{"formula": "HfTiSnSe₂S₄", "sg": "Cm, #8", "xc": "r2SCAN+D3(BJ)", "volume [Å³/atom]": 22.8}
{"formula": "Rb₂MgClBr₃", "sg": "Immm, #71", "xc": "r²SCAN", "volume [Å³/atom]": 32.6}
{"formula": "RbLiCdTe2", "sg": "I-4m2", "xc": "HSE", "volume [Å³/atom]": 32.9}
{"formula": "MoWRh₆Al₄", "sg": "I4/mmm, #139", "xc": "r2SCAN+SOC", "volume [Å³/atom]": 13.6}
{"formula": "Cs₅AuAs₂", "sg": "R3̄m, #166", "xc": "SOGGA11", "volume [Å³/atom]": 51.3}
{"formula": "Ag2Ga3Sn3", "sg": "C222", "xc": "HSE", "remark": "doubtful: it relaxed to a cell whose proportions differ from the given one's by over 8%", "volume [Å³/atom]": 21.7}
{"formula": "Cu₂Ni₄Pd", "sg": "Cm, #8", "xc": "GGA-PBEsol", "volume [Å³/atom]": 11.3}
{"formula": "PtCuBi2", "sg": "P-3m1", "xc": "GGA-PBEsol", "volume [Å³/atom]": 21.8}
{"formula": "TaW3Nb", "sg": "Fmm2", "xc": "r²SCAN", "volume [Å³/atom]": 16.6}
{"formula": "MgZn₄Se₄S", "sg": "C2, #5", "xc": "PET-OMAD-S (machine-learned potential)", "volume [Å³/atom]": 22.4}
{"formula": "Au₂CuAg₅", "sg": "I4/mmm, #139", "xc": "MACE-MPA-0 (machine-learned potential)", "volume [Å³/atom]": 17.3}
{"formula": "InGa₄As₄Sb", "sg": "Cm, #8", "xc": "PET-OMat-S (machine-learned potential)", "volume [Å³/atom]": 26.1}
{"formula": "Sr₂PdAl", "sg": "R3m, #160", "xc": "r²SCAN", "volume [Å³/atom]": 34.6}
{"formula": "ZrPo", "sg": "P63/mmc", "xc": "GGA-PBEsol", "volume [Å³/atom]": 25.1, "measured": "volume 24.30 Å³/atom (diffraction)"}
{"formula": "Ta₄Se₃S₃", "sg": "Pm, #6", "xc": "HISS+SOC", "volume [Å³/atom]": 18.8}
{"formula": "Ir₂Co", "sg": "C2/m, #12", "xc": "MACE-MPA-0 (machine-learned potential)", "volume [Å³/atom]": 13.4}
{"formula": "KNaEuNbO₅", "sg": "P4/nmm, #129", "xc": "GGA-PBEsol", "volume [Å³/atom]": 14.6}
{"formula": "Cs₂NiBr₅", "sg": "I4mm, #107", "xc": "GGA-PBEsol", "volume [Å³/atom]": 35.5}
{"formula": "SrRh₅P₂", "sg": "Immm, #71", "xc": "HSE", "volume [Å³/atom]": 15.7}
{"formula": "ScNi4Au", "sg": "F-43m", "xc": "MACE-MPA-0 (machine-learned potential)", "volume [Å³/atom]": 13.3}
{"formula": "B2 PdMg", "xc": "LAK", "volume [Å³/atom]": 16.4, "measured": "volume 15.19 Å³/atom (diffraction)"}
{"formula": "BaCoF₆", "sg": "R3̄m, #166", "xc": "MACE-MPA-0 (machine-learned potential)", "volume [Å³/atom]": 15.2}
{"formula": "CuAgCdGeSe₂Te₂", "sg": "P1, #1", "xc": "HSE", "volume [Å³/atom]": 27.6}
{"formula": "Mg₄Al₃GaTe₄Se₆", "sg": "Cm, #8", "xc": "rev-vdW-DF2", "volume [Å³/atom]": 25.8}
{"formula": "Li₂PbGeSe₄", "sg": "I4̄2m, #121", "xc": "SevenNet-l3i5 (machine-learned potential)", "volume [Å³/atom]": 24.8}
{"formula": "AuIn₈", "sg": "I4/mmm, #139", "xc": "r²SCAN", "volume [Å³/atom]": 24.8}
{"formula": "Ba₄Ga₆Al₈SiGe", "sg": "I4̄2m, #121", "xc": "r2SCAN+D3(BJ)", "volume [Å³/atom]": 22.2}
{"formula": "ZnSiO3", "sg": "Pnc2", "xc": "r²SCAN", "volume [Å³/atom]": 8.7, "measured": "ZnSiO3 (C2/c): volume 11.05 Å³/atom (diffraction)"}
{"formula": "Mg₂FeGa₃", "sg": "P6₃/mmc, #194", "xc": "MACE-MPA-0 (machine-learned potential)", "volume [Å³/atom]": 16.4}
{"formula": "Ba₂ZrS₂Te₂", "sg": "I4/mmm, #139", "xc": "GGA-PBEsol", "volume [Å³/atom]": 30.4}
{"formula": "NiAl", "sg": "P3m1, #156", "xc": "EAM (force field)", "volume [Å³/atom]": 12.5, "measured": "NiAl (Pm-3m): volume 11.96 Å³/atom (diffraction)"}
{"formula": "Al₃Ga₃S₆Te₂Se", "sg": "Cm, #8", "xc": "GGA-PBEsol", "volume [Å³/atom]": 23.7}